Calculated properties

NaCo5CrS7 (P3m1) was studied in r2SCAN, where its theoretical VBM–CBM gap equals 0.28 eV.
HfOSe (P4/nmm) (start: r²SCAN) was studied in GW (G0W0@r2SCAN), where its theoretical VBM–CBM gap equals 1.91 eV.
Within HSE06, BaHgTe₂ (I4/mcm) is found to have a theoretical VBM–CBM gap of 1.14 eV.
As measured, Ba2PbO4 (tetragonal, I4/mmm) has a band gap of 1.7 eV (powder). Within HSE06, barium orthoplumbate (P4₂/ncm) is found to have a theoretical VBM–CBM gap of 2.49 eV.